Hf2CdBi2 [I4/mmm]; r²SCAN; average volume per atom: 26.1 Å³/atom
PdBe2 [Fd-3m]; r²SCAN; average volume per atom: 10.0 Å³/atom
beta-Ag2CO3; HSE; average volume per atom: 13.7 Å³/atom [expt.: Ag2CO3 (P21/m): volume 12.57 Å³/atom (diffraction)]
Sc6Ru5In [Immm]; r²SCAN; average volume per atom: 17.1 Å³/atom
KIr2O6 [P-31m]; r²SCAN; average volume per atom: 15.3 Å³/atom
orthorhombic Ba2SiO4; HSE; average volume per atom: 16.0 Å³/atom [expt.: volume 15.84 Å³/atom (diffraction)]
Sr5Ti2N6 [C2/c]; r²SCAN; average volume per atom: 18.5 Å³/atom
PbGe(BO3)2 [R-3]; r²SCAN; average volume per atom: 11.1 Å³/atom
knebelite (MnFeSiO4); r²SCAN+U; average volume per atom: 11.4 Å³/atom
Cs2WF7 [C2/c]; r²SCAN+U; average volume per atom: 18.7 Å³/atom
CaMgSb [I4/mmm]; r²SCAN+rVV10; average volume per atom: 26.4 Å³/atom
Y5Ga2O2 [Imma]; r²SCAN; average volume per atom: 22.1 Å³/atom
RbCuTe3 [P-1]; r²SCAN; average volume per atom: 33.8 Å³/atom
CrB-type VB [Cmcm]; r²SCAN+rVV10; average volume per atom: 8.9 Å³/atom [expt.: volume 9.16 Å³/atom (295 K, diffraction)]
Hf2Zr2Al3 [P6/mmm]; r²SCAN; average volume per atom: 19.3 Å³/atom
Ho5NiBi2 [Pnma]; r²SCAN+rVV10; average volume per atom: 26.5 Å³/atom
Sc3IrO [Cmcm]; r²SCAN; average volume per atom: 16.1 Å³/atom
OsSi2 [Cmce]; r²SCAN+rVV10; average volume per atom: 14.1 Å³/atom
Sc11Ga20NbO48 [F222]; r²SCAN; average volume per atom: 10.7 Å³/atom
Al2S3 [R-3c]; r²SCAN; average volume per atom: 17.2 Å³/atom
LaPdGa6 [P4/mmm]; r²SCAN; average volume per atom: 19.0 Å³/atom
Na15Pb4 [I-43d]; r²SCAN; average volume per atom: 30.3 Å³/atom [expt.: volume 30.89 Å³/atom (diffraction)]
Mn16TiSi15O48 [P1]; PBE0; average volume per atom: 11.7 Å³/atom
TiSi2O6 [C2/c]; r²SCAN+rVV10; average volume per atom: 11.5 Å³/atom